DFT results

TaBiO5 (C2/c) / TM (remark: doubtful) / hole conductivity effective mass (directional harmonic mean) 2.526 m_e
ordered ZnSiP0.5As1.5 (C2), +3% biaxial strain parallel to (001) / r2SCAN / static k value 12.9
Pt3TeS2Se3 (P3m1) / r2SCAN+D3(BJ) / electronic density of states near the Fermi level (within about 0.2 eV) 0.140 states/eV per atom
Ba2CuAuO4 (C2/m) / HSE06 / lowest optical-branch frequency at the BZ center (negative for an imaginary mode) 41.86 cm⁻¹
RbKCdTe2 (I-4m2) / HSE06 / calculated min. direct gap 1.334 eV
Sr3GeN3 (R-3) / HLE17 / conduction-band effective mass 0.79 m_e
ordered Mg0.25Cd0.75S (R3m) / HSE06 / volume per atom 24.8 Å³/atom
BaBi2S4 (R-3m), on the lattice of SrBi2S4 / LDA / lowest optical-branch frequency at the BZ center (negative for an imaginary mode) 40.37 cm⁻¹
TiRuFeGe (F-43m), under uniaxial strain of +1.5% in the [001] direction / revTPSS / volume per atom 12.8 Å³/atom
Pd3In (Pm-3m), +1.6% uniaxial strain along [110] / mBEEF / calculated bandgap 0.00 eV
LaYInAl (F-43m) / rev-vdW-DF2 / lowest optical-branch frequency at the BZ center (negative for an imaginary mode) 121.4 cm⁻¹
MgCdZnO3 (P3m1) / PBEsol / formation energy -1.70 eV per atom
Zr3Cu4Ga2 (P-62m) / PET-MAD-S 1.6 (machine-learned potential) / bulk modulus K 121 GPa
KLi2As (Pmmn) / PET-OMat-S (machine-learned potential) / formation energy -0.59 eV per atom
RbPbIrH6 (F-43m) / LC-ωPBE (remark: without LO-TO splitting) / highest-frequency Γ mode without LO–TO splitting 2061 cm⁻¹
PdNiP (P-62m) / LDA+SOC / electronic density of states near the Fermi level (within about 0.2 eV) 0.645 states/eV per atom
Ta2FeCoPt4 (Cmmm), on the lattice of Ta2FeCoNi4 / r2SCAN / average nearest-neighbour interatomic distance 2.539 Å / average nearest-neighbor distance at the 12-coordinate Pt site 2.584 Å
Al6As5Sb (Pmm2) / PBEsol (remark: doubtful) / orientationally averaged electronic relative permittivity εr,∞ 10.04 / mean κ_lat (T = 300 K) 34.89 W/(m K) / isotopically pure lattice thermal conductivity κ_pure at 300 K, averaged over x, y and z 35.13 W/(m K) / isotropically averaged refractive index n(λ → ∞) 3.169
ordered Cd0.2Zn0.8Se0.2Te0.8 (R3m), -2.4% biaxial strain parallel to (10-10) / HSE06 / lowest optical-branch frequency at the BZ center (negative for an imaginary mode) 25.19 cm⁻¹
SrCa2O3 (P-3m1) / LDA (remark: doubtful: it includes the strain energy of another functional's geometry) / formation energy -3.23 eV per atom
Ag3Au3H4F2 (Cm) / r2SCAN / conduction-band effective mass 0.27 m_e
KPd2H (Fd-3m) / r2SCAN / volume per atom 17.2 Å³/atom
AgCu2 (P6_3/mmc) / HSE06 / lowest optical-branch frequency at the BZ center (negative for an imaginary mode) 44.67 cm⁻¹
Ti2WIn (P4/mmm), under uniaxial strain of +1% in the [110] direction / PET-OMat-S (machine-learned potential) / energy difference ΔE with respect to the unstrained lattice 1.081 meV atom⁻¹ / uniaxial stress (+ tensile, − compressive) 1.940 GPa
ZrTi2S3Se3 (P3m1) / optB88-vdW / volume per atom 22.2 Å³/atom
Rb4H4TeS3 (Cm) / r2SCAN+D3(BJ) / volume per atom 25.4 Å³/atom
ordered Cd0.5Hg0.5Se (Pmn2_1) / r2SCAN / volume per atom 29.2 Å³/atom
platinum digermanide (Fm-3m) / SCAN / volume per atom 17.5 Å³/atom [observed: PtGe2 (Pnnm): volume 17.39 Å³/atom (diffraction)]
BaPbHf2O6 (Imm2) / BEEF-vdW / volume per atom 14.7 Å³/atom
CoGa2Se4 (I-42m), +0.75% biaxial strain parallel to (001) / LDA / net magnetic moment μ 0.00 μB/atom
Ba2YSbO6 (R-3) / SevenNet-l3i5+D3(BJ) (machine-learned potential) (remark: without LO-TO splitting) / highest-frequency Γ mode without LO–TO splitting 747 cm⁻¹
BaCdO2 (R-3m) / B3PW91 / calculated bandgap 3.24 eV